Crystal & Space group & System & experiment & Method & Remark & Result \\
\hline
Si-substituted Pca2₁ HfO$_{2}$, 9.38% of cation sites & - & stress-free, one quasi-random Hf29Si3O64 cell & - & DFT-LDA & not checked against measurements; the polar phase is strongly distorted & lattice constant a 5.216 Å; lattice constant b 4.920 Å; lattice constant c 4.965 Å \\
TiO$_{2}$:Lu,H (rutile, 1 Lu_Ti + 1 H_i in 8 f.u.) & - & lowest arrangement found, stress-free, space group P1, the ideal rutile cell's axes a ≤ b & - & r²SCAN+rVV10 & not checked against measurements & lattice constant a 4.601 Å; lattice constant b 4.720 Å; lattice constant c 3.013 Å; volume per formula unit 32.68 Å³; largest deviation of a cell angle from 90° 2.3 degrees \\
cubic rocksalt (B1) GaN with 8.33% yttrium substitution on the cation sublattice & - & stress-free, one quasi-random Ga44Y4N48 cell & - & r²SCAN+rVV10 & not checked against measurements & lattice constant a 4.282 Å \\
wurtzite AlN with 16.7% Be and 16.7% Si on the cation sublattice & - & stress-free, one quasi-random Al32Be8Si8N48 cell & - & DFT (r2SCAN) & not checked against measurements & lattice constant a 3.043 Å; lattice constant c 4.878 Å \\
HfRh3 & Pm-3m & - & a = 3.911 Å (Cu3Au type) & DFT (r2SCAN) & - & lattice constant a 3.9162 Å \\
wurtzite AlN with 12.5% Zn and 12.5% Sn on the cation sublattice & - & stress-free, one quasi-random Al36Zn6Sn6N48 cell & - & DFT (r2SCAN) & not checked against measurements & lattice constant a 3.176 Å; lattice constant c 5.104 Å \\
polar Pca2₁ phase of Hf$_{0.5}$Zr$_{0.5}$O$_{2}$ with 3.12 cat.% Ba and compensating vacancies on 1.56% of O sites & - & (001) film at +1% biaxial strain, one quasi-random Zr16Hf15BaO63 cell & - & r²SCAN+rVV10 & not checked against measurements & lattice constant a 5.325 Å; lattice constant b 5.093 Å; lattice constant c 5.060 Å \\
w-GaN:Yb with Yb at 16.7% of cation sites & - & stress-free, one quasi-random Ga40Yb8N48 cell & - & r²SCAN+rVV10 & not checked against measurements & lattice constant a 3.271 Å; lattice constant c 5.232 Å \\
orthorhombic Ba-Ag compound BaAg & #62 & axes b < c < a & a = 8.657, b = 4.982, c = 6.651 Å (diffraction, on the paper's own axes) & DFT (r2SCAN) & - & lattice constant a 8.754 Å; lattice constant b 4.971 Å; lattice constant c 6.647 Å \\
wurtzite Al0.67Sc0.33N with Ti on 4.17% of the cation sites and C on 4.17% of the anion sites & - & stress-free, one quasi-random Al30Sc16Ti2C2N46 cell & - & hybrid DFT (HSE06) & not checked against measurements & lattice constant a 3.285 Å; lattice constant c 4.966 Å \\
GaN:B (6.25 cat%), layered hexagonal structure with the layers fixed flat & - & stress-free, one quasi-random Ga45B3N48 cell & - & DFT-LDA & not checked against measurements & lattice constant a 3.208 Å; lattice constant c 4.849 Å \\
w-AlN:Nd with Nd at 33.3% of cation sites & - & stress-free, one quasi-random Al32Nd16N48 cell & - & DFT (r2SCAN) & not checked against measurements & lattice constant a 3.373 Å; lattice constant c 5.345 Å \\
Al–Ga co-doped polar o-phase Hf$_{0.5}$Zr$_{0.5}$O$_{2}$ (Pca2_1) with Al on 3.12% and Ga on 3.12% of cation sites, compensated by vacancies on 1.56% of O sites & - & stress-free, one quasi-random Hf15Zr15AlGaO63 cell & - & r²SCAN+rVV10 & not checked against measurements & lattice constant a 5.242 Å; lattice constant b 5.023 Å; lattice constant c 5.056 Å \\
w-AlN:Sb with Sb at 16.7% of cation sites & - & stress-free, one quasi-random Al40Sb8N48 cell & - & hybrid DFT (HSE06) & not checked against measurements & lattice constant a 3.186 Å; lattice constant c 5.122 Å \\
tetragonal Mg-Ga compound MgGa & #88 & - & a = 10.53, c = 5.53 Å (tI32) & DFT (r2SCAN) & - & lattice constant a 10.517 Å; lattice constant c 5.486 Å \\
w-ZnO:Cd with Cd at 25% of cation sites & - & (0001) film at -2% biaxial strain, one quasi-random Zn36Cd12O48 cell & - & DFT-LDA & not checked against measurements & lattice constant a 3.212 Å; lattice constant c 5.382 Å \\
AlN in the flat-layer P6_3/mmc-type hexagonal structure (planarity imposed), with Mg on 16.7% and Ta on 8.33% of cation sites & - & clamped to the wurtzite phase's (0001) plane at +2% biaxial strain, one quasi-random Al36Mg8Ta4N48 cell & - & DFT-LDA & not checked against measurements & lattice constant a 3.227 Å; lattice constant c 4.293 Å \\
rs-Al$_{0.75}$Sc$_{0.25}$N doped with 12.5 cat.% Zn and compensated by V_N on 4.17% of the N sites & - & stress-free, one quasi-random Al30Sc12Zn6N46 cell & - & DFT (r2SCAN) & not checked against measurements & lattice constant a 4.213 Å \\
cubic rocksalt (B1) AlN with 8.33% erbium substitution on the cation sublattice & - & stress-free, one quasi-random Al44Er4N48 cell & - & DFT (r2SCAN) & not checked against measurements & lattice constant a 4.133 Å \\
w-GaN:B with B at 20.8% of cation sites & - & stress-free, one quasi-random Ga38B10N48 cell & - & hybrid DFT (HSE06) & not checked against measurements & lattice constant a 3.044 Å; lattice constant c 5.029 Å \\
wurtzite AlN with Zn on 18.8% of the cation sites and compensating vacancies on 6.25% of the N sites & - & stress-free, one quasi-random Al39Zn9N45 cell & - & DFT-LDA & not checked against measurements & lattice constant a 3.131 Å; lattice constant c 5.000 Å \\
GaN:Sc (33.3 cat%), layered hexagonal structure with the layers fixed flat & - & clamped to the wurtzite phase's (0001) plane at +2% biaxial strain, one quasi-random Ga32Sc16N48 cell & - & DFT (r2SCAN) & not checked against measurements & lattice constant a 3.371 Å; lattice constant c 4.719 Å \\
ZrO$_{2}$ with niobium on 12.5% of its cation sites and charge-compensating vacancies on 3.12% of its cation sites, in the polar orthorhombic Pca2_1 phase & - & stress-free, one quasi-random Zr27Nb4O64 cell & - & DFT (PBEsol) & not checked against measurements & lattice constant a 5.248 Å; lattice constant b 5.024 Å; lattice constant c 5.059 Å \\
L12 Mg3In & Pm-3m & - & - & RPBE & - & lattice constant a 4.5558 Å \\
w-GaN:Er with Er at 8.33% of cation sites & - & stress-free, one quasi-random Ga44Er4N48 cell & - & DFT (r2SCAN) & not checked against measurements & lattice constant a 3.235 Å; lattice constant c 5.221 Å \\
layered hexagonal (held flat) Al0.67Sc0.33N with B on 8.33% of the cation sites & - & clamped to the wurtzite phase's (0001) plane at +2% biaxial strain, one quasi-random Al28Sc16B4N48 cell & - & DFT-LDA & not checked against measurements & lattice constant a 3.294 Å; lattice constant c 4.406 Å \\
TiO$_{2}$ with a rutile-type crystal structure & - & (100) film clamped to the lattice of MoO2, space group C2, the ideal rutile cell's axes & - & DFT (PBEsol) & not checked against measurements & lattice constant a 4.580 Å; lattice constant b 4.846 Å; lattice constant c 2.773 Å; volume per formula unit 30.77 Å³; largest deviation of a cell angle from 90° 0.1 degrees \\
zinc blende ZnO with Mg on 33.3% of the cation sites & - & stress-free, one quasi-random Zn32Mg16O48 cell & - & DFT (r2SCAN) & not checked against measurements & lattice constant a 4.554 Å \\
GaN in the flat-layer P6_3/mmc-type hexagonal structure (planarity imposed), with Zn on 4.17% and Ta on 2.08% of cation sites & - & stress-free, one quasi-random Ga45Zn2TaN48 cell & - & r²SCAN+rVV10 & not checked against measurements & lattice constant a 3.308 Å; lattice constant c 4.717 Å \\
polar Pca2₁ phase of Hf$_{0.5}$Zr$_{0.5}$O$_{2}$ with 3.12 cat.% Sr and compensating vacancies on 1.56% of O sites & - & (001) film at +3% biaxial strain, one quasi-random Zr16Hf15SrO63 cell & - & r²SCAN+rVV10 & not checked against measurements & lattice constant a 5.420 Å; lattice constant b 5.197 Å; lattice constant c 5.006 Å \\
wurtzite AlN with Zn on 4.17% of the cation sites and O on 4.17% of the anion sites & - & stress-free, one quasi-random Al46Zn2N46O2 cell & - & hybrid DFT (HSE06) & not checked against measurements & lattice constant a 3.110 Å; lattice constant c 4.978 Å \\
wurtzite GaN with Zn on 8.33% of the cation sites and Ti on 8.33% of the cation sites & - & stress-free, one quasi-random Ga40Zn4Ti4N48 cell & - & DFT (PBEsol) & not checked against measurements & lattice constant a 3.199 Å; lattice constant c 5.182 Å \\